Simulation summary

YTaGe (P4/nmm); r2SCAN+rVV10; magnetic moment 0.22 μB/atom
ZnMg2As2 (P3m1, #156); r²SCAN; electron-phonon coupling λ with 0.05 electrons per atom in r2SCAN 0.318; logarithmic mean energy of the phonons that couple with 0.05 electrons per atom in r2SCAN 12.2 meV; superconducting temperature by anisotropic theory with 0.05 electrons per atom in r2SCAN 0.1 K; superconducting temperature with 0.05 electrons per atom in r2SCAN 0.0 K
InPO4·H2O (P-1, #2); r2SCAN+rVV10; volume 10.1 Å³/atom [expt.: volume = 10.28 Å³/atom (diffraction)]
Ta2O13Se4(010) (Pc, #7); r2SCAN+rVV10; surface energy 0.71 J/m2
Sn2MgHo2 (P4/mbm, #127); r2SCAN+rVV10; formation energy -0.73 eV/atom
Nb6Mg4O19 (I23, #197); the Bethe-Salpeter equation (on r2SCAN's bands, from G0W0's gap); calculated photon energy of the first bright exciton (counted from G0W0's gap) 3.56 eV
alpha-Ta5Si3 (I4/mcm); r²SCAN; formation energy -0.62 eV/atom [expt.: formation enthalpy = -335 kJ/mol (298 K)]
Cd3O2S (Cc, #9); r²SCAN; magnetic moment 0.00 μB/atom
2H-niobium ditelluride (P63/mmc, #194); r²SCAN; ratio of the second-greatest to the greatest of the three principal plasma energies 1; share of sunlight that a flat surface absorbs 64 %; transmittance of daylight through a film 10 nm thick 36 %; plasmonic quality −ε1/ε2 at 633 nm 0.00; reflectance at 633 nm 36 %; contrast of the reflectance between polarisations at 633 nm 4 points
SnCdSbAs (Cc, #9); r2SCAN+rVV10; width of the hyperbolic range of photon energy 0.00 eV; chroma C* 3; lightness L* 67.2; redness a* 3; yellowness b* 0.0; share of sunlight that a flat surface absorbs 60 %
cobalt pyrovanadate (P21/c, #14); Boltzmann equation in r2SCAN+U (remark: without scattering by spins); ratio of the best direction's lattice thermal conductivity to the worst's at 300 K by the Boltzmann equation in r2SCAN+U 1.22; lattice thermal conductivity in r2SCAN+U at 300 K in the worst direction 5.00 W/(m K); mean lattice thermal conductivity at 300 K by the Boltzmann equation in r2SCAN+U 5.64 W/(m K)
Ni4SrO8 (R-3m, #166), start: HSE06; DFT (HSE06); band gap of the HSE06 run from which G0W0 starts 1.66 eV
AlInCu2Te4 (I-4, #82); r2SCAN's bands fitted to HSE06's (with spin-orbit coupling); band gap of the bands used, in HSE06 with spin-orbit coupling 1.54 eV
indium monotelluride (R3m, #160); DD-RSH-CAM with spin-orbit coupling; calculated band gap 0.90 eV [expt.: InTe (tetragonal TlSe-type, I4/mcm): band gap = 0.4 eV (77 K, scanning tunnelling spectroscopy)]
GaBa (R-3m, #166); phonons alone in PBEsol, at 300 K; mean free path of electrons at 300 K 8.6 nm
zinc-blende BeSe (F-43m); HSE06; magnetic moment 0.00 μB/atom
AgAsS (Pnma, #62); r²SCAN; formation energy -0.12 eV/atom
ZnAgBa (P-6m2, #187); r²SCAN; formation energy -0.25 eV/atom
Hg2Sc2Y2O (I4/mmm, #139); r²SCAN; shear modulus 42 GPa; Young's modulus 109 GPa
Bi2Sb2Te3Se3 (R3m); HSE06+D3; formation energy -0.28 eV/atom
Zn3TeSe2 (Cc, #9); r2SCANh; electronic permittivity 6.56; lowest optical vibration at Γ 51 cm⁻¹; highest vibration at Γ, with the longitudinal shift 241 cm⁻¹
spinel iron orthogermanate; r2SCANh (remark: the magnetic order is undecided); largest atomic moment 3.48 μB; magnetisation 0.00 T [expt.: ordered moment = 3 μB (for Fe, give or take 0.1, in a non-coplanar order with six propagation vectors, by neutron diffraction, on a single crystal)]
Co4Ni7Cu (P-3m1); r²SCAN; volume 10.6 Å³/atom
Y2Ge(11-20) (P-62m, #189); r²SCAN; surface energy 1.15 J/m2
Ga2PbO5 (Cmcm, #63); r2SCANh; electronic permittivity 4.27; lowest optical vibration at Γ 60 cm⁻¹; highest vibration at Γ, with the longitudinal shift 781 cm⁻¹
zinc telluride (F-43m, #216); r2SCAN+rVV10; lattice thermal conductivity in its best direction at 300 K by the Boltzmann equation in r2SCAN 20.38 W/(m K)
Nb3C2(103) (Fddd, #70); r²SCAN; work function 3.81 eV
Ga2CuTe4 (I-42m, #121); r2SCAN+rVV10; redness a* less yellowness b* 2.6
GaY3S6 (R3, #146); derived from AMSET without the carriers' screening of phonons (r2SCAN's bands fitted to HSE06's, with spin-orbit coupling), and from the phonons' Boltzmann equation (r2SCAN); peak figure of merit with electrons at 600 K for the lattice scaled from 300 K 0.365
ZnSr2S3 (Pnma, #62); r²SCAN; electronic permittivity 4.86; lowest optical vibration at Γ 49 cm⁻¹; highest vibration at Γ, with the longitudinal shift 331 cm⁻¹; mean frequency of the polar vibrations 164 cm⁻¹
Ti2GeN (P63/mmc, #194); r²SCAN; magnetic moment 0.00 μB/atom
ZnCd2Se3 (Imm2, #44); perturbation theory (r2SCAN); electronic permittivity, as AMSET was given it 6.5